HSE06@PBE gives BiSbSeTe2 [C2/m] a theoretical band-gap energy of 0.40 eV.
PET-OMAD-S (machine-learned potential) predicts that W2Mg3 intermetallic [Fmmm] has an incompressibility of 111 GPa.
PET-MAD-S 1.6 (machine-learned potential) predicts that the strontium hafnium ruthenium silicide SrHfRu4Si4 [C2/m] (+0.8% biaxial strain parallel to (010)) has a volume of 16.4 Å³ per atom.
PBEsol predicts that hexagonal Na3Sb (remark: without LO-TO splitting) has a highest optical phonon frequency at Γ of 204 cm^-1.
BLYP gives the magnesium zinc sulfide MgZn4S5 [R3m] a reciprocal of the direction-averaged inverse hole effective mass of 0.436 mₑ.
GFN1-xTB (tight binding) gives Ga6Al2P7As [P3m1] a Hill shear modulus of 36.87 GPa, a modulus of elasticity (Hill average) of 93.64 GPa, an elastic stiffness constant C11 of 121.5 GPa, an elastic stiffness constant C12 of 47.07 GPa, an elastic stiffness constant C13 of 32.28 GPa and an elastic stiffness constant C33 of 143.8 GPa.
LDA predicts that KCo2Mg9 intermetallic [P6/mmm] has a DOS within ~0.4 eV of E_F of 0.693 states/eV per atom and a largest single-site spin moment (m_max) of 0.000 μ_B.
PET-OMat-S (machine-learned potential) predicts that the barium zirconium hafnium oxide Ba2Zr2Hf3O12 [R-3] has a softest optical mode frequency at q = 0 (negative if unstable) of 82.74 cm^-1.
PBEsol predicts that Ti2MnOs [Fm-3m] (at 4.5 GPa) has a DOS within ~0.2 eV of E_F of 0.667 states/eV per atom, an average electron speed at the Fermi level of 4.300 10⁵ m/s, a spin polarisation in the vicinity of the Fermi level of -22.18 % and a largest single-site spin moment (m_max) of 0.629 μ_B.
PET-MAD-S 1.6 (machine-learned potential) gives Br2FRb [P4/mmm] a softest optical mode frequency at q = 0 (negative if unstable) of 58.73 cm^-1.
PBE+D3(BJ) gives Sn2GeSiO8 [Cmm2] (-4.5% uniaxial strain along [001]) a volume of 10.4 Å³ per atom.
PBEsol gives MgSc2V2Cd intermetallic [Cmmm] (+0.8% biaxial strain parallel to (001)) a d_max from V to its first coordination shell of 2.880 Å and a strain component in the direction normal to (001) of -0.963 %.
PBEsol gives CsRbGe2I6 [P4/mmm] a volume of 40.3 Å³ per atom.
PBEsol predicts that Mg3Cd intermetallic [Pm-3m] has an incompressibility of 43 GPa.
PBE gives Ga4P2AsSb [I-4] (+1.6% biaxial strain in the (110) plane, other dimensions held) a reciprocal of the direction-averaged inverse hole effective mass of 0.115 mₑ.
RPBE predicts that cubic perovskite CaO3Ti has a volume of 12.1 Å³ per atom. In experiments on CaO3Ti (Pnma), the volume is 11.17 Å³/atom (diffraction).
PBE gives HfO4Si [P2_1] a D_calc of 3.515 g/cm^3, an avg. NN distance r_NN of 1.731 Å, a cell parameter a of 7.992 Å, a unit-cell parameter b of 8.006 Å, a c of 7.993 Å and an interaxial angle β in the conventional cell of 90.46 degrees. In experiments on HfO4Si (phase not stated), the density is 6.97 g/cm³.
r²SCAN predicts that the tantalum niobium nitride TaNbN2 [P3m1] has a volume of 13.0 Å³ per atom.
PBE+D3(BJ) predicts that In2SSe [P-6m2] has an effective mass of electrons of 0.10 mₑ.
LDA gives CN2Zr3 [C2/m] a DOS within ~0.4 eV of E_F of 0.279 states/eV per atom.
optB88-vdW predicts that the lead tin oxide PbSnO2 [P4mm] has a volume of 20.6 Å³ per atom.
r²SCAN predicts that the scandium gallium nitride ScGa3N4 [Pm] has an effective mass of electrons of 0.22 mₑ.
PBEsol gives CdHgSSe [P3m1] (uniaxial strain ε = +1.6% along [0001]) a strain-induced change in total energy of 1.259 meV/atom and an axial stress under uniaxial loading (tensile positive) of 1.033 GPa.
PBEsol predicts that a two-dimensional (2D) nanosheet of tungsten molybdenum oxide WMoO6 (isotropic in-plane strain of +1.6%) has a theoretical band-gap energy of 1.48 eV.